As measured, unstrained BaZrO3 (Pm-3m) has a volume of 14.73 Å³/atom (diffraction).
Q: What does PBEsol give for cubic perovskite BaZrO₃ (-2% (111) biaxial strain)?
A: The volume is 14.3 Å³ per atom.

Task: estimate the PBE result for ZrSi5C6 (space group P3m1).
Answer: hole mass (harmonic mean over directions) 0.856 m_e